Simulation summary

InGaAl₂N₄ [C2/m] | PBE0 | calculated direct band gap: 4.311 eV
K3MgCdBiO6 [C2] | DFT (PBEsol) | Voigt–Reuss–Hill shear modulus: 45.02 GPa | Young's modulus (Voigt–Reuss–Hill average): 114.5 GPa | Hill-averaged Poisson ratio: 0.272 | polycrystalline longitudinal sound velocity: 5.166 km s⁻¹ | shear sound speed (polycrystalline): 2.891 km s⁻¹
Na₂TaBiO₆ [R3], +1.6% biaxial strain in the (10-10) plane, other dimensions held | HSE06 hybrid DFT | calculated energy gap: 2.41 eV
Cd₄SSeTe₂ [P4̄2m] | r2SCAN meta-GGA | direction-averaged hole mass mh (harmonic mean): 0.231 m₀
WF3 [C2/m], +2.4% biaxial strain in the (001) plane | r2SCAN meta-GGA | calculated energy gap: 0.70 eV
Hf₃Rh₆Zn₂Ga [Immm] | PET-MAD-S 1.6 (machine-learned potential) | Voigt–Reuss–Hill shear modulus: 72.03 GPa | Young's modulus (Voigt–Reuss–Hill average): 193.3 GPa | maximum phonon frequency at Γ (simulation cell): 206.6 cm-1 | ΔE_mix vs. Fm3̄m HfRh₂Zn and Fm3̄m HfRh₂Ga: -2.541 meV/atom | Hill-averaged Poisson ratio: 0.342 | polycrystalline longitudinal sound velocity: 4.913 km s⁻¹
Ti₃Mg₂ [R3̄m] | vdW-DF-C09 | V/N: 18.3 Å^3/atom
SnCd₆S₃Te₄ [Imm2] | PET-MAD-S 1.6 (machine-learned potential) | K0: 37 GPa
Zr₈FeNiCo₂ [P422] | r2SCAN meta-GGA | V/N: 18.5 Å^3/atom
CdHg₂ZnTe₄ [P4̄m2], -1% biaxial strain in the (110) plane | PET-OMat-S (machine-learned potential) | energy difference ΔE with respect to the unstrained lattice: 0.977 meV/atom | average in-plane normal stress (+ tensile, − compressive): -0.437 GPa
Cu3Au-type HfPt₃ | TM | V/N: 15.8 Å^3/atom; vs experiment: HfPt3 (P63/mmc): volume = 15.83 Å³/atom (diffraction)
Li2RhO2F [P-3m1] | SOGGA11 | V/N: 8.7 Å^3/atom